Crystal  Symmetry  Case  experiment  Method  Volume [Å³ per atom]
RuSi2As4  #61  without spin polarization  -  r2SCAN+rVV10  18.8
Zn2Sb2S5  Cmc21  -  -  r2SCAN+rVV10  23.0
AgZn5C3 (silver zinc carbide)  #147  -  -  r2SCAN  13.1
MgB4O7  #178  -  -  r2SCAN  7.7
Bi3O4 (bismuth oxide)  #16  -  -  r2SCAN+rVV10  17.7
BaLa4Si3O13  #173  -  -  r2SCAN  14.5
Zr5O3 (zirconium oxide)  #4  -  -  r2SCAN  15.2
Li2FeF4  Pbam  -  -  r2SCANh  10.6
Mo2O2BrCl5  Cm  -  -  r2SCAN+U+rVV10  22.9
NbV2O6 (niobium vanadium oxide)  #12  -  -  r2SCAN+U  12.3
Nb4Ge3 (niobium germanide)  #220  -  -  r2SCAN  17.1
FeBe4Ge (iron beryllium germanide)  #216  -  -  r2SCAN  8.7
YSc3Te6 (yttrium scandium telluride)  #6  -  -  r2SCAN+rVV10  31.3
WMo3N6  P-31m  -  -  r2SCAN  11.2
BiAl3Te6  P1  -  -  r2SCAN+rVV10  32.8
CuInZrTe4 (copper indium zirconium telluride)  #6  -  -  r2SCAN+rVV10  30.1
Nb-Fe compound Nb2Fe  #74  -  -  r2SCAN  15.8
BiGaO2  P1  -  -  r2SCAN+rVV10  15.5
W3TcSi8  P4/mmm  -  -  r2SCAN  13.3
Ba2Mg3O5 (barium magnesium oxide)  #71  -  -  r2SCAN  13.9
Cr14Ni3Al4B14 (chromium nickel aluminum boride)  #65  -  -  r2SCAN  9.0
Zn24ScMo7O40 (zinc scandium molybdenum oxide)  #143  without spin polarization  -  r2SCAN  11.8
PaIr3B2  P4/mmm  -  -  r2SCAN  15.1
Ge2ON2  #51  -  Ge2ON2 (Cmc21): volume = 13.68 Å³/atom (diffraction)  r2SCAN  14.2
Ba3SrCu2Se4  P21  -  -  r2SCAN  30.5
NiPd2O5 (nickel palladium oxide)  #12  -  -  r2SCAN+U  11.7
V9Fe4B2 (vanadium iron boride)  #65  -  -  r2SCAN  11.8
Ni-Al-Sn compound Ni3AlSn  #14  -  -  r2SCAN  13.2
SnMoN2 (tin molybdenum nitride)  #194  -  -  r2SCAN+rVV10  12.7
Y2Ge (yttrium germanide)  #140  -  -  r2SCAN  26.1
Al2BN3  #160  -  -  r2SCAN  9.0
ThFe2AlC (thorium iron aluminum carbide)  #63  -  -  r2SCAN  15.6